compound; space group; case; theory; remark; mean atomic volume [Å³/atom]; expt.
SnCdCu2Se4; Fmm2; -; DFT-PBEsol; -; 24.1; SnCdCu2Se4 (I-42m): volume = 24.26 Å³/atom (diffraction)
Ru2LaScO6; C2/m; -; MACE-MPA-0 (machine-learned potential); -; 12.3; -
RuCrNb2; Fm-3m; -; DFT (r2SCAN); -; 15.2; -
La3Ni2S6; I4/mmm; +2.4% biaxial strain in the (001) plane; r2SCAN+rVV10+SOC; -; 22.4; -
ZnHgCdS3; P3m1; -; DFT-PBEsol; -; 23.1; -
D03 SnNi3; -; at 4 GPa; DFT (r2SCAN); -; 12.4; SnNi3 (Fm-3m) at ambient pressure: volume = 13.37 Å³/atom (diffraction)
C28H16N2; C2/c; at 3 GPa; r2SCAN+D3(BJ); -; 8.6; C28H16N2 (C2/c) at ambient pressure: volume = 10.38 Å³/atom (190 K, diffraction)
Al2Fe7; P-3m1; at 5 GPa; MEAM (force field); -; 11.6; -
AuPd2V; R-3m; -; DFT-PBEsol; -; 14.8; -
Al2ScIn2N5; I-4m2; -; PET-OMAD-S (machine-learned potential); -; 13.1; -
Al2GaCo; Cmcm; -2% biaxial strain in the (010) plane; hybrid DFT (HSE06); -; 13.5; -
ZnAu3La4; Pmm2; -; vdW-DF2; -; 30.7; -
Fe2UP2; P4/nmm; -; MACE-MPA-0 (machine-learned potential); -; 13.4; -
willemite-II Si3N4; I-43d; +1.5% biaxial strain in the (001) plane; DFT (r2SCAN); -; 9.7; unstrained Si3N4 (P63/m): volume = 10.39 Å³/atom (150 K, diffraction)
VLiKF6; P312; -; CHGNet 0.3.0 (machine-learned potential); -; 14.1; -
CdMg3CsAs3; Pmm2; -; r2SCAN+D3(BJ); -; 26.5; -
Ni2Cu3; Immm; +2% biaxial strain in the (100) plane; MACE-MPA-0 (machine-learned potential); -; 11.8; -
AuCl3; P21/c; at 1 GPa; rev-vdW-DF2; -; 24.5; AuCl3 (P21/c) at ambient pressure: volume = 26.81 Å³/atom (diffraction)
SnCdCu2S2Se2; Amm2; -; DFT-PBEsol; -; 22.4; -
Al2PoTe2; Imm2; -; DFT-PBEsol; -; 32.1; -
WSSe; Cm; -; r2SCAN+D3(BJ); -; 19.3; -
PtTiGe2; Pmc21; -; PET-OMat-S (machine-learned potential); doubtful: it relaxed to a cell whose proportions differ from the given one's by over 8%; 17.1; -
Pt5Ni2; I4/mmm; +0.5% uniaxial strain along [110]; MEAM (force field); -; 13.9; -
C2H6Hg; P21/c; at 1 GPa; r2SCAN+D3(BJ); -; 9.7; -